First-principles data

Ti2HgCl4 in C2/m, at 1 GPa by HISS+SOC => calculated band gap 0.48 eV
Zr$_{4}$CN in Cmmm, -2% (010) biaxial strain by DFT-r2SCAN => longest distance from Zr to its first shell of neighbours 2.313 Å, strain normal to the (010) plane 1.247 %
SnTi$_{3}$ in Pm$\bar{3}$m, uniaxial strain ∥ [111]: -0.5% by WC (remark: doubtful) => mean Fermi velocity 1.850 10⁵ m/s
Tl$_{2}$SnSe$_{2}$O$_{8}$ in R$\bar{3}$m by DD-RSH-CAM+SOC => calculated smallest direct gap 5.314 eV
CdCaAsCl in R$\bar{3}$m by PET-OMAD-S+D3(BJ) (machine-learned potential) => lowest optical phonon at the zone centre (negative if imaginary) 55.56 cm⁻¹
ordered Mg$_{0.5}$Zn$_{0.5}$Te in P$\bar{4}$m2, +0.5% (100) biaxial strain by DFT (LDA) => volume 29.5 Å³/atom
InAl$_{2}$P$_{3}$ in P6$_{3}$22, -1.2% (10$\bar{1}$0) biaxial strain by r²SCAN+rVV10 => volume 17.5 Å³/atom
Ca$_{2}$Ba$_{2}$As$_{2}$O in I4/mmm by DFT-r2SCAN (remark: without LO-TO splitting) => highest zone-center phonon 323 cm-1
ordered Zn$_{0.5}$Cd$_{0.5}$S$_{0.25}$Se$_{0.5}$Te$_{0.25}$ in Cm by DFT (LDA) (remark: doubtful: it includes the strain energy of another functional's geometry) => energy of mixing from Zn4SSe2Te and Cd4SSe2Te in the Cm structure 13.68 meV/atom
Al$_{2}$SbBi in P$\bar{4}$m2 by PET-OMAD-S (machine-learned potential) => volume 30.5 Å³/atom
Cu$_{4}$PdHf in F$\bar{4}$3m by DFT-PBEsol => bulk modulus 180 GPa
chalcopyrite ZGP, +2.4% (001) biaxial strain by GW (G0W0 from r²SCAN) => calculated smallest direct gap 1.727 eV [experiment: unstrained ZnGeP2 (chalcopyrite, I-42d): smallest direct gap 2.34 eV (298 K, at Gamma)]
CuGe$_{2}$Sb$_{2}$As in Cm by DFT-r2SCAN => volume 25.6 Å³/atom
selenium oxydifluoride in P1, under 3 GPa pressure by r²SCAN+D3(BJ) => volume 14.0 Å³/atom [experiment: SeOF2 (Pca21) at ambient pressure: volume 16.44 Å³/atom (diffraction)]
ordered W$_{0.75}$Mo$_{0.25}$S$_{0.5}$Se$_{1.5}$ in P3m1 by GFN1-xTB (tight binding) (remark: doubtful: it relaxed to a cell whose proportions differ from the given one's by over 8%) => volume 18.5 Å³/atom
Pb2Ge2STe3 in R3m, +2.4% biaxial strain in the (0001) plane by DFT-HSE06 => strain normal to the (0001) plane -2.570 %
W$_{2}$VTa in Imm2 by MACE-MPA-0 (machine-learned potential) (remark: without LO-TO splitting) => highest zone-center phonon 245 cm-1
Pt2Te2Cl3F in P1 by r²SCAN+rVV10 => bulk modulus 26 GPa
ordered Mg$_{0.2}$Cd$_{0.8}$S in I$\bar{4}$m2 by optB86b-vdW => calculated smallest direct gap 1.337 eV
Zn$_{4}$HgCdS$_{4}$Se$_{2}$ in Cm by TM (remark: doubtful) => hole mass (harmonic mean over directions) 0.307 m_e
GaBNP in P3m1 by DFT-PBEsol => lowest optical phonon at the zone centre (negative if imaginary) 155.7 cm⁻¹, mean lattice thermal conductivity at 300 K 137.2 W/(m K), lattice thermal conductivity across the c axis at 300 K 159.7 W/(m K), lattice thermal conductivity along the c axis at 300 K 92.19 W/(m K), mean lattice thermal conductivity at 300 K with a single isotope of each element 146.0 W/(m K)
Mg4HgSSe4 in R3m by DFT-HSE06 => calculated band gap 1.71 eV
BiIn$_{2}$SbS$_{2}$ in Cm, uniaxial strain ∥ [010]: -1% by HSE06+D3(BJ) => volume 27.4 Å³/atom
GaB$_{2}$NAs$_{2}$ in P3m1 by PET-OMAD-S (machine-learned potential) => shear modulus (Hill average) 95.05 GPa, Young's modulus (Hill average) 230.3 GPa, elastic constant C11 279.1 GPa, elastic constant C12 66.63 GPa, elastic constant C13 46.50 GPa, elastic constant C33 321.9 GPa
ordered Ta$_{0.5}$Nb$_{0.5}$SbO$_{5}$ in Amm2 by N12 => electron effective mass 1.04 m_e
Nb$_{3}$Ta$_{3}$As$_{3}$Sb$_{2}$P in C2, under 2 GPa pressure by HISS => volume 17.8 Å³/atom
Ru$_{3}$CuSc$_{4}$ in Im$\bar{3}$m by DFT-PBEsol => bulk modulus 143 GPa
ZnTi$_{3}$ in I4/mmm by BEEF-vdW => formation energy -0.10 eV/atom
BSi$_{2}$Bi in I$\bar{4}$2d by DFT-PBEsol => bulk modulus 88 GPa
YCaSeS in R3m by DFT-r2SCAN => density of states within about 0.2 eV of the Fermi level 0.349 states/eV per atom, mean Fermi velocity 6.269 10⁵ m/s
Pt$_{3}$Ba in R$\bar{3}$m by DFT-r2SCAN => volume 24.6 Å³/atom
ScLiC in F$\bar{4}$3m, uniaxial strain ∥ [111]: -2% by DFT (LDA) => energy relative to the unstrained cell 2.044 meV/atom, uniaxial stress, positive in tension -2.683 GPa